Co4N (space group Pm-3m) (at 16 GPa) was studied in PBEsol, where its n at 589 nm equals 2.417 and its n at 193 nm equals 1.447.
PbGe2SSe2 (space group Imm2) (at 6 GPa) was studied in PBEsol (remark: doubtful), where its n at 589 nm equals 5.545.
Within PBEsol, Hf2CN (space group C2/m) is found to have a n at 589 nm of 1.252 and a n at 193 nm of 2.405.
BaRhRuSn2 (space group P4/nmm) was studied in PBEsol (remark: doubtful), where its n at 589 nm equals 2.174.
Within PBEsol, KRuS3 (space group R-3m) (remark: doubtful: two programs disagree under PBEsol) is found to have a n at 589 nm of 2.454.
TaRh (space group Pm-3m) was studied in r²SCAN, where its n at 589 nm equals 1.383.
tantalum pentoxide (space group Pnma) was studied in r²SCAN (remark: doubtful: two programs disagree under PBEsol), where its n at 589 nm equals 2.230, its n at 193 nm equals 2.093 and its 193 nm extinction coefficient equals 0.931. As measured, Ta2O5 (phase not stated) has a refractive index of 2.28 (at 400 nm).
NbCo2Si (space group Fm-3m) was studied in PBEsol (remark: doubtful: two programs disagree under PBEsol), where its n at 589 nm equals 5.040.
Within LAK, LaIn2BiSe4 (space group P2/m) (+2.4% biaxial strain in the (010) plane) (remark: doubtful) is found to have a n at 589 nm of 4.163 and a 589 nm extinction coefficient of 0.524.
Hf2RhHg3 (space group P4mm) was studied in r²SCAN (remark: doubtful: two programs disagree under PBEsol), where its n at 589 nm equals 3.291 and its 193 nm extinction coefficient equals 1.997.
Within r²SCAN, Ba2Sc2Sn2O (space group I4/mmm) (remark: doubtful) is found to have a n at 589 nm of 3.146.
Sr2InAg4Ga3 (space group P-4m2) was studied in r²SCAN, where its n at 589 nm equals 1.308, its n at 193 nm equals 1.007 and its 193 nm extinction coefficient equals 1.673.
Within GW (G₀W₀@PBEsol), molybdenum ditelluride (space group P-6m2) (at 2 GPa) (remark: doubtful) is found to have a n at 589 nm of 4.590. In experiments on MoTe2 (2H, P63/mmc) at ambient pressure, the refractive index is 4.84 (at 1550 nm, in the basal plane, spectroscopic ellipsometry).
Sb2Te2Se (space group Immm) was studied in r²SCAN (remark: doubtful), where its n at 589 nm equals 3.983.
Pb3HgTe4 (space group P4/mmm) (at 4 GPa) was studied in PBEsol (remark: doubtful), where its n at 589 nm equals 4.169 and its 589 nm extinction coefficient equals 4.905.
PdPt3Ga8 (space group Pm-3m) was studied in r²SCAN (remark: doubtful), where its n at 589 nm equals 0.812 and its n at 193 nm equals 1.472.
Within r²SCAN, Zr5VC6 (space group C2/m) (remark: doubtful: two programs disagree under PBEsol) is found to have a n at 589 nm of 3.732, a 589 nm extinction coefficient of 2.229 and a 193 nm extinction coefficient of 2.050.
Within PBEsol, TaCoNi2 (space group Amm2) (remark: doubtful: two programs disagree under PBEsol) is found to have a n at 589 nm of 4.697 and a 193 nm extinction coefficient of 2.519.
PbGe2Si5 (space group Pmm2) (at 8 GPa) was studied in LDA (remark: doubtful), where its n at 589 nm equals 5.043 and its 589 nm extinction coefficient equals 0.871.
Hf2SSeTe2 (space group Pmm2) was studied in PBEsol (remark: doubtful), where its n at 589 nm equals 3.586 and its 193 nm extinction coefficient equals 1.741.
Within TPSS, HfZrMoSe6 (space group R3) (remark: doubtful) is found to have a n at 589 nm of 2.305 and a 589 nm extinction coefficient of 1.959.
V3GaC (space group Cmcm) was studied in PBEsol, where its n at 589 nm equals 3.299 and its n at 193 nm equals 1.898.
PbGeP2 (space group I-42d) was studied in PBEsol (remark: doubtful: two programs disagree under PBEsol), where its n at 589 nm equals 4.515.
Within PBEsol, Hf2V3Cu (space group R-3m) (remark: doubtful: two programs disagree under PBEsol) is found to have a n at 589 nm of 2.484, a 589 nm extinction coefficient of 3.553 and a 193 nm extinction coefficient of 2.007.